Task: estimate the mBEEF result for Ca4Mg5Sc [P4/mmm].
Answer: density of states within about 0.2 eV of the Fermi level 0.842 states/eV per atom

In the lab, HfGa2 (I41/amd) shows a volume of 17.36 Å³/atom (diffraction).
Q: What does PET-OMat-S (machine-learned potential) give for HfGa2 [Cmmm]?
A: The volume is 18 Å³ per atom.

Task: estimate the r2SCAN meta-GGA result for Sc6Pd2GaSn3 [I4mm].
Answer: density 6.127 g/cm³, mean distance to the nearest neighbour 2.931 Å, lattice constant a 4.626 Å, lattice constant c 23.01 Å, mean distance from Ga to its 14 nearest neighbours 3.210 Å and mean distance from Sn to its 14 nearest neighbours 3.276 Å

Q: What does r2SCAN meta-GGA give for the point defect Nb_W in Ta3W2 [I4/mmm] (1 in 10)?
A: The density of states within about 0.4 eV of the Fermi level is 0.933 states/eV per atom.

Task: estimate the r2SCAN-L result for TiNb3C3 [R3m].
Answer: density of states within about 0.4 eV of the Fermi level 0.494 states/eV per atom

Task: estimate the DFT (PBEsol) result for Zr4CuC2N [R-3m].
Answer: elastic constant C33 247.4 GPa, elastic constant C44 113.0 GPa, Poisson's ratio (Hill average) 0.257, longitudinal speed of sound in a polycrystal 6.872 km/s, transverse speed of sound in a polycrystal 3.929 km/s and elastic Debye temperature 541.2 K

Q: What does HSE12 give for a free-standing 2D crystal of AlB3N2P2 [Cm] (2 layers)?
A: The computed smallest direct gap is 3.391 eV.

Task: estimate the r2SCAN meta-GGA result for the (110) surface of Mg4Sc5Ni [P4/mmm] (9.0 Å film).
Answer: mean distance to the nearest neighbour 2.953 Å, distance between the film's outermost nuclei 6.785 Å and shortest distance between two atoms 2.486 Å

Q: What does r2SCAN meta-GGA give for the point defect Pt_i⁰ in Ca3Pt2Ge3 [P21/m] (32-atom cell)?
A: The largest shift of a host atom is 0.402 Å.

Task: estimate the r2SCAN meta-GGA result for the (1 1 0) Ca2NbN3 surface [C2/c] (10.8 Å film).
Answer: surface energy 1.3 J/m²

Q: What does r2SCAN meta-GGA give for the point defect Zr_Ba in SrSi2-type barium disilicide (1 in 8)?
A: The net spin moment of the cell is 2.002 μB and the largest spin moment on one atom is 0.858 μB.

Q: What does HSEsol give for cobalt pyrovanadate [C2/m]?
A: The largest spin moment on one atom is 2.692 μB.

Q: What does r2SCAN+rVV10 give for the (1 1 0) V4Fe5Al surface [P4/mmm] (6.0 Å film) (remark: doubtful: it includes the strain energy of another functional's geometry)?
A: The surface energy is 2.6 J/m².

Q: What does HSE06 hybrid DFT give for Ag substituting for Pd in Mg4Pd3 [R-3] (1 in 12) (remark: doubtful)?
A: The density of states within about 0.4 eV of the Fermi level is 0.322 states/eV per atom.

Q: What does r2SCAN meta-GGA give for Pb substituting for Ge in SrRh2SiGe [I4mm] (1 in 5)?
A: The density of states within about 0.4 eV of the Fermi level is 0.321 states/eV per atom.

In experiments on PbTa2V2O11 (Cm), the band gap is 2.24 eV (powder, UV-vis diffuse reflectance).
Q: What does DFT (PBEsol) give for PbTa2V2O11 [R-3m]?
A: The computed band gap is 2.6 eV.